- aluminum nitride, (11-20) facet, 4.7 Å slab: vdW-DF-C09 electron affinity 3.50 eV; vs experiment: AlN (P63mc): electron affinity = 1.9 eV
- TiTaNi4 [F-43m, no. 216], Hf-for-Ti substitution (Hf_Ti), 1 out of 4: DFT-PBE substitution energy -0.29 eV
- GaAlO3 [R-3]: DFT-PBEsol calculated widest gap near the Fermi level 4.030 eV, calculated gap between filled and empty levels 4.030 eV; vs experiment: GaAlO3 (alloy, R-3c): band gap = 6.45 eV (film, XPS energy-loss onset)
- Sn2Si4C5Ge [Cm, no. 8]: DFT-PBEsol density of states within about 0.4 eV of the Fermi level 0.125 states/eV per atom
- Cd2SSe [P3m1, no. 156], neutral vacancy on the Cd sublattice (V_Cd) (next to 1 S and 3 Se), pure-element reservoirs, 32-atom supercell: DFT-r2SCAN (remark: doubtful: it includes the strain energy of another functional's geometry) defect formation energy 3.65 eV
- Hf3ZrS5Se3 [Pm, no. 6], isolated sheet, 2-layer: r2SCAN+D3(BJ) ionization energy 6.22 eV
- niobium disulphide [P42/mnm, no. 136], (100) facet, 12.0 Å slab: SevenNet-0 (machine-learned potential) surface energy 0.04 J/m2
- C [Fd-3m], F substituting for C, 1 in 32: DFT-PBEsol lattice constant a 3.597 Å, mean distance from the doped site to its 4 nearest neighbours 1.863 Å, change in volume per atom 3.749 %
- KMnS2 [C2/c, no. 15]: PET-OMat-S (machine-learned potential) energy of formation -0.92 eV/atom
- InAl4P3As2 [R3m, no. 160]: DFT-PBE (remark: without LO-TO splitting) top optical phonon 446 cm-1
- Ti2NbVSi8 [Pmm2, no. 25]: RPBE density of states within about 0.4 eV of the Fermi level 0.430 states/eV per atom
- PdPtAs4 [P21/c, no. 14]: DFT-r2SCAN density 9.161 g/cm³, mean distance to the nearest neighbour 2.449 Å, lattice constant a 6.019 Å, lattice constant b 6.018 Å, lattice constant c 6.017 Å, β of the conventional cell 90.12 °